Simulation summary

Calculations on PtIrTi2 (#123) with DFT (r2SCAN) yield a volume of 15 Å³ per atom.

Calculations on CuAg2YF8 (#2) with r2SCAN+U yield a volume of 14 Å³ per atom.

With DFT (r2SCAN), we obtain for Ga8ZnSc2 (#123) a volume of 17 Å³ per atom.

With DFT (r2SCAN), we obtain for AlSc3Ag3Se8 (#166) a volume of 23 Å³ per atom.

With DFT (r2SCAN), we obtain for Ho3CeNa4S8 (#166) a volume of 23 Å³ per atom.

With DFT (r2SCAN), we obtain for La3ScZn4 (P4/mmm) a volume of 24 Å³ per atom.

Calculations on Ga7Rh2Mg3 (#15) with DFT (r2SCAN) yield a volume of 17 Å³ per atom.

Calculations on HgRb2Cl4 (#11) with r2SCAN+rVV10 yield a volume of 32 Å³ per atom.

With r2SCAN+U, we obtain for NaMgFeF6 (P321) a volume of 12 Å³ per atom.

Calculations on Ti4IrZn3 (P4/mmm) with DFT (r2SCAN) yield a volume of 15 Å³ per atom.

Calculations on MnZr3Sc3Te2 (#189) with DFT (r2SCAN) yield a volume of 22 Å³ per atom.

Calculations on PrSrIO6 (#163) with DFT (r2SCAN) yield a volume of 16 Å³ per atom.

Calculations on FeVGe (#46) with DFT (r2SCAN) yield a volume of 13 Å³ per atom.

With DFT (r2SCAN), we obtain for MgCe2Si2 (#127) a volume of 24 Å³ per atom.

Calculations on MoPt2 (Cmcm) with DFT (r2SCAN) yield a volume of 15 Å³ per atom. As measured, MoPt2 (Immm) has a volume of 14.77 Å³/atom (diffraction).

Calculations on Al3Ni2Eu2 (#12) with DFT (r2SCAN) yield a volume of 19 Å³ per atom.